LiNbO3-type lithium tantalate by HSE06 -> computed smallest direct band-gap energy E_g,dir 5.49 eV, computed E_g (with SOC) 5.34 eV [measured: smallest direct gap 4.9 eV (298 K), band gap 4.7 eV]
ThH₂Br₂ (space group R3̄m) by HSE06 -> computed smallest direct band-gap energy E_g,dir 3.75 eV
Mg₅SiSb₂ (space group R3̄m) by HSE06 -> computed smallest direct band-gap energy E_g,dir 1.87 eV
Ge₂BiP₃ (space group Pnma) by r2SCANh -> computed smallest direct band-gap energy E_g,dir 2.00 eV, mass per unit volume 5.01 g/cc
InGa₅B₂O₁₂ (space group Pmn2₁) by r2SCAN -> computed smallest direct band-gap energy E_g,dir 3.48 eV
RbKP₃ (space group Fmmm) by HSE06 -> computed smallest direct band-gap energy E_g,dir 1.31 eV
lithium tetrahydroborate phase III by r2SCAN -> computed smallest direct band-gap energy E_g,dir 6.70 eV
Tl2PbO2 (space group R-3m) by HSE06 -> computed smallest direct band-gap energy E_g,dir 0.62 eV
sodium aluminum fluoride (space group R3̄) by HSE06 -> computed smallest direct band-gap energy E_g,dir 9.29 eV
Sr₃SnSeS₃ (space group Pmn2₁) by HSE06 -> computed smallest direct band-gap energy E_g,dir 0.81 eV, computed E_g (with SOC) 0.76 eV, mass per unit volume 4.19 g/cc, energy above the convex hull of competing phases 22 meV/atom
strontium plumbate (space group R3̄) by HSE06 -> computed smallest direct band-gap energy E_g,dir 3.09 eV, mass per unit volume 7.22 g/cc, energy above the convex hull of competing phases 12 meV/atom [measured: SrPbO3 (Pnma): band gap 1.76 eV (optical); SrPbO3 (perovskite, Pnma): density 7.828 g/cm³ (from unit-cell volume)]
lead tellurite (space group R3c) by HSE06 -> computed smallest direct band-gap energy E_g,dir 2.85 eV
Rb₂Ca₂Si₃O₉ (space group Pc) by HSE06 -> computed smallest direct band-gap energy E_g,dir 5.81 eV
PbHf(BO₃)₂ (space group R3̄) by r2SCAN -> computed smallest direct band-gap energy E_g,dir 4.86 eV
Mn₂SeS (space group Pmmn) by HSE06 -> computed smallest direct band-gap energy E_g,dir 2.14 eV
BaS3 (space group P21212) by HSE06 -> computed smallest direct band-gap energy E_g,dir 2.08 eV [measured: BaS3 (P-421m): optical gap 2.6 eV (give or take 0.1, at room temperature, from a Tauc plot of transmittance, on a polycrystalline film)]